Calculated properties

- TiPd2Ag [Pmmn]: MACE-MPA-0 (machine-learned potential) atomic volume 15.9 Å³ per atom
- Ge1 O4 Si1 [P2]: MACE-MPA-0+D3(BJ) (machine-learned potential) atomic volume 13.2 Å³ per atom
- LiAsSe2 [C2/m]: GGA-PBEsol atomic volume 20.5 Å³ per atom [experiment: LiAsSe2 (Cc): volume = 21.74 Å³/atom (100 K, diffraction)]
- α-Al2O3 [R-3c]: SevenNet-l3i5+D3(BJ) (machine-learned potential) atomic volume 8.6 Å³ per atom [experiment: volume = 8.48 Å³/atom (diffraction)]
- Ni3 Sn1 [Pmmn]: GGA-PBE atomic volume 13.0 Å³ per atom [experiment: Ni3 Sn1 (Fm-3m): volume = 13.37 Å³/atom (diffraction)]
- Cd1 S2 Se1 Zn2 [Imm2]: GGA-PBEsol atomic volume 22.0 Å³ per atom
- YAl3N4 [Pmmm]: GGA-PBEsol atomic volume 10.0 Å³ per atom
- Al1 O3 Y1 [R-3c]: MACE-MPA-0 (machine-learned potential) atomic volume 10.4 Å³ per atom [experiment: Al1 O3 Y1 (P63/mmc): volume = 12.34 Å³/atom (diffraction)]
- S3 Sb2 [R-3m]: PBE+D3 atomic volume 24.6 Å³ per atom [experiment: S3 Sb2 (Pnma): volume = 24.22 Å³/atom (128 K, diffraction)]
- Ga4AlP2N3 [Cm]: GGA-PBEsol atomic volume 14.3 Å³ per atom
- La2Mg5Cd3 [C222]: r²SCAN+D3(BJ) atomic volume 25.6 Å³ per atom
- Ba3 F8 Sr1 [Pm-3m]: GGA-PBEsol atomic volume 18.4 Å³ per atom
- Au1 Pt1 [P4/mmm]: GGA-PBEsol atomic volume 15.9 Å³ per atom
- Y4CdAs4S [R3m]: GGA-PBE atomic volume 32.6 Å³ per atom
- Al1 In1 [P4/mmm]: GGA-PBEsol atomic volume 21.2 Å³ per atom
- Mo1 O4 W1 [Cm]: PBE+D3(BJ) atomic volume 11.5 Å³ per atom
- As2 Ga2 Ta1 Y1 [F222]: PET-MAD-S 1.6 (machine-learned potential) atomic volume 18.3 Å³ per atom
- ThCr2Si2-type LaCo2P2: MACE-MPA-0 (machine-learned potential) atomic volume 16.0 Å³ per atom
- Ba1 Hf1 O6 Sr1 Zr1 [I-4]: MACE-MPA-0+D3(BJ) (machine-learned potential) atomic volume 14.4 Å³ per atom
- 2H-CuInO2 [P63/mmc]: GGA-PBE atomic volume 14.2 Å³ per atom [experiment: CuInO2 (R-3m): volume = 13.60 Å³/atom (diffraction)]
- Ba2 La1 Nb1 O6 [C2/m]: PET-OMAD-S (machine-learned potential) atomic volume 16.1 Å³ per atom [experiment: volume = 16.10 Å³/atom (diffraction)]
- rock-salt InSe [Fm-3m]: r²SCAN atomic volume 25.3 Å³ per atom
- CuSn3O4 [P4mm]: rev-vdW-DF2 atomic volume 16.7 Å³ per atom
- Ni3 Sb2 Sn2 [C2/m]: PET-OMat-S (machine-learned potential) atomic volume 18.4 Å³ per atom